Computed values

YScAl2N4 [Pmm2] | GGA-PBE | unit-cell parameter a: 3.079 Å | cell length b: 4.592 Å | c: 6.189 Å | theoretical density: 4.627 g/cc | mean nearest-neighbour (NN) spacing: 2.112 Å | minimum first-shell distance around N: 2.032 Å
zinc-blende ScN [F-43m] | GGA-PBE | bulk modulus B: 140 GPa [measured: ScN (Fm-3m): bulk modulus = 221 GPa (powder, synchrotron XRD in a diamond anvil cell to 53.9 GPa)]
Mg2CdPI2Cl [P4/mmm], ε_[001] = -2%, uniaxial | GGA-PBE | V/N: 27 Å³ per atom
W2MoSi6 [C222], ε_[001] = +0.5%, uniaxial | GGA-PBE | longest center-to-vertex distance in the Mo coordination polyhedron: 2.692 Å | avg. transverse strain εT: -0.136 %